compound; space group; system; theory; remark; result; lab value
TaNbTiSi6; P2; -; hybrid DFT (HSE06); -; density of states within about 0.2 eV of the Fermi energy 0.195 states/eV per atom; -
Li5NI2; Immm; -; PET-OMAD-S (machine-learned potential); -; bulk elastic modulus 25 GPa; -
Y3Au2Ga; P4/mmm; -0.75% uniaxial strain along [100]; hybrid DFT (HSE06); -; calculated bandgap energy 0.0 eV; -
Na2BeGeSe3S; P1; (001) in-plane biaxial strain of +1.5%; DFT-PBEsol; -; "frequency of the lowest Γ-point optical mode (negative values denote imaginary frequencies) 61.76 1/cm; mean high-frequency relative permittivity 5.772; directionally averaged long-wavelength refractive index 2.403"; -
LaVO4; I41/a; at 1.5 GPa; r2SCAN+D3(BJ)-ATM; -; ε_s 17; -
Sr3La2O6; I4/mmm; -; DFT (r2SCAN); -; calculated bandgap energy 2.3 eV; -
Mn2CoGa; F-43m; +2.4% biaxial strain in the (001) plane; DFT-PBEsol; doubtful; net spin moment 0.5 μB per atom; unstrained Mn2CoGa (F-43m): saturation moment per atom 0.505 μB (polycrystal, SQUID magnetometry at 5 K in 5 T)
Y3As2Bi; P-3m1; -; HISS; -; calculated bandgap energy 0.0 eV; -
NiW3B4; Cm; -; hybrid DFT (HSE06); without LO-TO splitting; highest optical phonon frequency at Γ 762 1/cm; -
KNaTeBr4Cl2; C2; -; DFT (r2SCAN); -; "Br–neighbour distance averaged over the 3 closest atoms 3.000 Å; Cl–neighbour distance averaged over the 3 closest atoms 2.828 Å"; -
In5GaSb6; P3m1; -; DFT (r2SCAN); without LO-TO splitting; highest optical phonon frequency at Γ 200 1/cm; -
Cd4HgSe2Te3; R3m; -; DFT (r2SCAN); -; directionally averaged hole effective mass (harmonic mean) 0.135 mₑ; -